Simulation summary

compound  symmetry  system  measured  method  remark  electron effective mass [electron masses]
wurtzite ZnSe  -  under uniaxial strain of +3% in the [11-20] direction  unstrained ZnSe (F-43m): electron mass 0.13 m_e  DFT-LDA  -  0.09
C2H6Br5SeTa  Cmc21, No. 36  -0.8% (100) biaxial strain  -  r²SCAN+rVV10  doubtful  3.52